Simulation summary

Compound  Space group  observed  Theory  one-shot GW band gap [eV]
pseudobrookite-type Al2TiO5  -  -  G₀W₀@r2SCAN  5.73
eitelite Na2Mg(CO3)2  -  -  G₀W₀@r2SCAN  8.84
Sr3Ga2O6  P21  -  G₀W₀@r2SCAN  5.60
AgBi5Nb4O18  Cm  -  G₀W₀@r2SCAN  3.69
forsterite (Mg2SiO4)  -  optical gap = 7.5 eV (forsterite, single crystal, onset of absorption, possibly excitonic, band gap may be higher, optical transmission)  G₀W₀@r2SCAN  8.40
AsS2  C2/m  -  G₀W₀@r2SCAN  1.58
CdGaSbTe  Pmn21  -  G₀W₀@r2SCAN  1.08
Bi2TeO6  Cmce  -  G₀W₀@r2SCAN  3.25
LuScO3  Ibca  -  G₀W₀@r2SCAN  6.31
YGaN2  Pmc21  -  G₀W₀@r2SCAN  2.31
smithite (AgAsS2)  C2/c  band gap = 1.95 eV (powder, diffuse reflectance absorption edge)  G₀W₀@r2SCAN  2.28
Al4SnO7  Pmn21  -  G₀W₀@r2SCAN  6.08